WSi2N4 (P-6m2) / r2SCAN / computed VBM–CBM gap 2.2 eV
GdGeIr2Si (I4mm) / r2SCAN / computed VBM–CBM gap 0.0 eV
Y2Zr3Si4 (P21/c) / r2SCAN / computed VBM–CBM gap 0.0 eV
KNaNbO6Ta (R-3) / HSE06 / computed VBM–CBM gap 5.8 eV
In2MgTe4 (R-3m) / HSE06 / computed VBM–CBM gap 0.9 eV
Hf2Lu2O7 (P1) / HSE06 / computed VBM–CBM gap 5.5 eV
In2Se4Yb (Cccm) / HSE06 / computed VBM–CBM gap 1.4 eV
AgRb5Se3 (P6_3/mmc) / r2SCAN / computed VBM–CBM gap 2.2 eV
AgPd (Fd-3m) / r2SCAN / computed VBM–CBM gap 0.0 eV
AuLuO2 (P6_3/mmc) / r2SCANh / computed VBM–CBM gap 3.5 eV
Rb2GaAlF6 (Fm-3m) / r2SCAN / computed VBM–CBM gap 5.2 eV
Hf2SeS3 (P3m1) / LDA / computed VBM–CBM gap 0.2 eV
CaThF6 (Cmmm) / HSE06 / computed VBM–CBM gap 9.0 eV
Ir2MgMn (Fm-3m) / r2SCAN / computed VBM–CBM gap 0.0 eV
Cs2GeF6 (Fm-3m) / HSE06 / computed VBM–CBM gap 8.8 eV
LiAuCl2 (R-3m) / HSE06 / computed VBM–CBM gap 3.9 eV
SrPd2Al2 (I4/mmm) / r2SCAN / computed VBM–CBM gap 0.0 eV
ClN3S4 (Fmm2) / r2SCAN+D4 / computed VBM–CBM gap 1.6 eV
F3Hg3O2Tl (R-3m) / HSE06 / computed VBM–CBM gap 1.7 eV
Al2NiSc (Pnma) / PBE / computed VBM–CBM gap 0.0 eV
CoK2O3 (Cmcm) / HSE06 / computed VBM–CBM gap 3.1 eV
BaBiO2Cl (P4/mmm) / HSE06 / computed VBM–CBM gap 2.2 eV; vs lab value: BaBiO2Cl (Cmcm): band gap 3.71 eV (powder, UV-vis diffuse reflectance)
GaLi3 (Fm-3m) / r2SCAN / computed VBM–CBM gap 0.0 eV
β-Al2Ca3N4 / r2SCAN / computed VBM–CBM gap 3.0 eV
Cs3AlCl6 (Fm-3m) / HSE06 / computed VBM–CBM gap 6.2 eV
CeOBr2 (P63/mmc) / HSE06 / computed VBM–CBM gap 2.0 eV
MoO8V2 (P1) / HSE06 / computed VBM–CBM gap 3.5 eV
rock-salt LiCl (Fm-3m) / DD-r2SCANH / computed VBM–CBM gap 9.8 eV; vs lab value: band gap 9.4 eV
F7MgMnSb (P1) / r2SCAN+rVV10 / computed VBM–CBM gap 2.5 eV
La2O7Th2 (P-4m2) / r2SCAN / computed VBM–CBM gap 3.2 eV
Au2C4Cs2N4Pd (P-1) / r2SCANh / computed VBM–CBM gap 2.9 eV
CoF2Na5O4 (P-1) / r2SCAN / computed VBM–CBM gap 1.2 eV